Calculations on a (100)-oriented CaPt₂GaSi surface (#129) (film 6.2 angstroms in thickness) with DFT-PBEsol yield a surface energy of 1.2 J/m2.
Calculations on Pb₂CdSnTe₄ (#10) with DFT (LDA) yield a shear modulus (Hill average) of 24.95 GPa, a Young's modulus (Hill average) of 64.43 GPa and a Poisson's ratio (Hill average) of 0.291.
Experiment gives undoped Si3N4 (P31c) an optical gap of 5.6 eV (powder, diffuse reflectance edge). With B3PW91, we obtain for Pd substituting for Si (site 1 of 2) in α-Si3N4 (P31c) (1 in 12) a calculated widest gap near the Fermi level of 2.403 eV and a calculated gap between filled and empty levels of 1.700 eV.
With r2SCAN+SOC, we obtain for the neutral C vacancy (next to 2 Ta and 4 Ti) in Ti₅Ta₃C₄ (#160) (24-atom simulation cell, with respect to the elemental phases) (remark: doubtful: it includes the strain energy of another functional's geometry) a formation energy of 2.9 eV.
Calculations on Hf₂Zr₃S₇Se₃ (#8) with rVV10 yield a calculated smallest direct gap of 0.743 eV.
Calculations on a neutral Ge-on-Si antisite defect (site 1 of 4) in ordered Ge₀.₁₂₅Si₀.₈₇₅ (#115) (Ge-rich environment, 64 atoms per supercell) with MACE-MPA-0 (machine-learned potential) yield a formation energy of 0.0 eV.
With AM05, we obtain for a La-on-Sr substitution in SrAuAg (#62) (substitution level 1/8) a density of states within about 0.4 eV of the Fermi level of 0.416 states/eV per atom.
With DFT-HSE06, we obtain for Na₃Ba₂CaSb₂Bi (#38) a mean electron effective mass of 0.13 m_e.